{"formula": "TaZr2", "sg": "I4/mmm", "xc": "vdW-DF2", "cell volume per atom [Å³ per atom]": 23.0}
{"formula": "In2Al2As3Sb", "sg": "R3m", "case": "+3% uniaxial strain along [1-100]", "xc": "r2SCAN", "wavenumber of the lowest-lying optical phonon at the Brillouin zone centre (negative if imaginary) [cm⁻¹]": 31.57}
{"formula": "Cu2GeS3", "sg": "Cmc21", "xc": "optB88-vdW", "remark": "doubtful: it includes the strain energy of another functional's geometry", "ΔE_f [eV per atom]": -0.44, "experimental value": "Cu2GeS3 (Cc): formation enthalpy -213.7 kJ/mol, or -0.3691 eV/atom (298 K, EMF)"}
{"formula": "ZnHg4Te5", "sg": "R3m", "xc": "PET-MAD-S 1.6 (machine-learned potential)", "cell volume per atom [Å³ per atom]": 34.1}
{"formula": "MgCaO2", "sg": "Pmmn", "xc": "r2SCAN", "wavenumber of the lowest-lying optical phonon at the Brillouin zone centre (negative if imaginary) [cm⁻¹]": 82.52}
{"formula": "Sr2AuAs", "sg": "Fm-3m", "xc": "RPA@r2SCAN", "ΔE_f [eV per atom]": -1.07}
{"formula": "TaCu", "sg": "Cmcm", "case": "on the lattice of TaIr", "xc": "PBEsol", "average DOS within approximately ±0.2 eV of the Fermi level [states/eV per atom]": 1.131, "average v_F [10⁵ m/s]": 2.402, "isotropically averaged Drude plasma energy [eV]": 3.501, "orientation-averaged ρλ product [10⁻¹⁶ Ω m²]": 12.30}
{"formula": "YCuSi", "sg": "P4/nmm", "xc": "HSE06", "remark": "without LO-TO splitting", "top zone-centre optical mode [cm⁻¹]": 306}
{"formula": "MoTa2W3", "sg": "Amm2", "xc": "PBEsol", "ΔE_f [eV per atom]": -0.12}
{"formula": "Ag3LuBr6", "sg": "R3", "xc": "PBEsol", "cell volume per atom [Å³ per atom]": 26.9}
{"formula": "CdHgSeTe", "sg": "P3m1", "xc": "r2SCANh", "calculated band gap E_g [eV]": 0.29}
{"formula": "AgCuAsO4", "sg": "I-4", "xc": "MACE-MPA-0 (machine-learned potential)", "ΔE_f [eV per atom]": -0.92}
{"formula": "VMo2Mn", "sg": "F-43m", "xc": "PBEsol", "longitudinal wave velocity of the polycrystalline aggregate [km/s]": 6.812, "transverse elastic wave velocity in the polycrystal [km/s]": 3.642, "θ_D from elastic constants [K]": 509.1}
{"formula": "YScV2O8", "sg": "I-4", "xc": "r2SCAN", "transverse elastic wave velocity in the polycrystal [km/s]": 3.678, "θ_D from elastic constants [K]": 549.9}
{"formula": "Ti2RhPtGa2", "sg": "P-6m2", "case": "+0.8% biaxial strain in the (0001) plane", "xc": "r2SCAN", "average DOS within approximately ±0.2 eV of the Fermi level [states/eV per atom]": 0.548, "E(ε) − E(0) [meV atom⁻¹]": 2.167, "half-trace of the in-plane stress tensor (compression negative) [GPa]": 2.814}
{"formula": "Fe3Ni2", "sg": "I4/mmm", "xc": "HSE06", "net magnetization [μB/atom]": 2.13, "experimental value": "Fe0.6Ni0.4 (alloy, Fm-3m): saturation moment per atom 1.78 μB (magnetisation)"}
{"formula": "Cr2AlB", "sg": "P63/mmc", "case": "+1.6% uniaxial strain along [11-20], other dimensions held", "xc": "PBEsol", "calculated band gap E_g [eV]": 0.00}
{"formula": "rutile-type ZrO2", "sg": "P42/mnm", "xc": "r2SCAN", "bulk modulus B_0 [GPa]": 214, "experimental value": "ZrO2 (P21/c): bulk modulus 187 GPa (single crystal, average of single-crystal elastic constants from Brillouin scattering)"}
{"formula": "Al4P2AsSb", "sg": "Pmm2", "case": "at 0.5 GPa", "xc": "PET-OMAD-S+D3(BJ) (machine-learned potential)", "cell volume per atom [Å³ per atom]": 22.2}
{"formula": "Li2BiSbTe4", "sg": "P2/m", "xc": "TASK", "m_h* (harmonic average over directions) [m₀]": 0.775}
{"formula": "KLu2NbO6", "sg": "R3", "xc": "HSE06", "ΔE_f [eV per atom]": -3.07}
{"formula": "Er3InN", "sg": "Pm-3m", "xc": "HISS", "net magnetization [μB/atom]": 1.85}
{"formula": "MgAuP", "sg": "P4/nmm", "xc": "TM", "calculated band gap E_g [eV]": 0.00}
{"formula": "LaBi2O4Cl", "sg": "P4/mmm", "xc": "HSEsol", "calculated band gap E_g [eV]": 2.06, "experimental value": "LaBi2O4Cl (P21/c): band gap 2.79 eV (powder, optical absorption edge)"}
{"formula": "Ti4InC2P", "sg": "P-6m2", "xc": "r2SCAN+SOC", "ΔE_f [eV per atom]": -0.99}
{"formula": "In2AlGaSe4", "sg": "C2", "xc": "HSE06", "remark": "doubtful: the cell and its end members may not have kept one structure", "InGaSe2–InAlSe2 mixing energy (C2/c endmembers as reference) [meV atom⁻¹]": 1.205}
{"formula": "SbNO", "sg": "I212121", "xc": "PBEsol", "remark": "doubtful: differences from other cells or methods may come from unequal k-meshes, smearings or other settings", "Grüneisen coefficient at a temperature of 300 K": 0.043}
{"formula": "Sc2ZnGeO6", "sg": "R3", "xc": "optB86b-vdW", "cell volume per atom [Å³ per atom]": 11.0}
{"formula": "In2Ga3AlNP5", "sg": "Cm", "xc": "r2SCAN0", "In5AlNP5–Ga5AlNP5 mixing energy (Cm endmembers as reference) [meV atom⁻¹]": -12.37}
{"formula": "HfSi2GeO8", "sg": "Cmmm", "xc": "PBEsol", "static ε_r": 17.9}
{"formula": "Ba2FeH6", "sg": "Fm-3m", "xc": "PET-OMat-S (machine-learned potential)", "longitudinal wave velocity of the polycrystalline aggregate [km/s]": 3.942, "transverse elastic wave velocity in the polycrystal [km/s]": 2.189, "θ_D from elastic constants [K]": 302.9}
{"formula": "MgTaPt2", "sg": "P4/mmm", "xc": "OFR2", "ΔE_f [eV per atom]": -0.75}